Computed values

WC predicts that RuPt in Pm-3m has a volume of 14.6 Å³/atom.
r2SCAN gives Ta2O5 in Pmmn a volume of 13.8 Å³/atom. When Ta2O5 (Pmmm) is measured, the volume is 12.73 Å³/atom (diffraction).
HSE06 predicts that IrW in P4/nmm has a volume of 14.9 Å³/atom. As measured, IrW (Pmma) has a volume of 14.78 Å³/atom (diffraction).
EAM (force field) predicts that AuPt₂Mo in P4/mmm has a volume of 15.8 Å³/atom.
r2SCAN gives ordered In₀.₅Al₀.₅Sb in R3m a volume of 32.2 Å³/atom.
EAM (force field) gives AuAgTa₂Zr₂ in P4mm (remark: doubtful: it relaxed to a cell whose proportions differ from the given one's by over 8%) a volume of 19.7 Å³/atom.
AM05 gives Li2SrSe2 in P-3m1 a volume of 22.9 Å³/atom.
PBEsol predicts that SnPSe in Immm has a volume of 24.4 Å³/atom.
r2SCAN gives Ca₄TeO₃ in Pm-3m a volume of 19.8 Å³/atom.
r2SCAN gives ScNiAs in F-43m (-1% biaxial strain in the (001) plane) a volume of 16.0 Å³/atom.
SevenNet-0 (machine-learned potential) predicts that PtIn6 in P4/mmm has a volume of 25.7 Å³/atom.
MACE-MPA-0+D3(BJ) (machine-learned potential) predicts that ordered Ge₀.₅Si₀.₅O₂ in Cmmm (under biaxial strain of -3% in the (001) plane) has a volume of 8.4 Å³/atom.
PBEsol gives Ti2PtAg in P4/mmm a volume of 15.5 Å³/atom.
optB86b-vdW predicts that ordered Mg₀.₂₅Cd₀.₇₅S₀.₅Se₀.₅ in R3m has a volume of 26.5 Å³/atom.
PBEsol predicts that Ru₃Mo in P6₃/mmc has a volume of 13.8 Å³/atom.
OFR2 gives Na₂HOCl in P2₁/m a volume of 14.6 Å³/atom.
BEEF-vdW gives Ta3NbSe8 in R-3m a volume of 24.2 Å³/atom.
SevenNet-l3i5 (machine-learned potential) gives Al₂NiRh in Fm-3m a volume of 12.9 Å³/atom.
HSE06 gives nickel orthogermanate in Fd-3m (under biaxial strain of +1% in the (001) plane) a volume of 10.1 Å³/atom.
PBEsol predicts that NiAs-type aluminium arsenide in P6₃/mmc has a volume of 18.0 Å³/atom. In the lab, AlAs (F-43m) shows a volume of 22.67 Å³/atom (diffraction).
HSE06 predicts that TiSc₄O₈ in C2/m has a volume of 12.2 Å³/atom.
PBEsol predicts that B₂NSb in R3m has a volume of 11.8 Å³/atom.
r²SCAN+D3(BJ)+SOC predicts that Hg₃STe₂ in Imm2 has a volume of 31.2 Å³/atom.
r²SCAN+rVV10 predicts that InPt₃Sb in P-6m2 has a volume of 18.9 Å³/atom.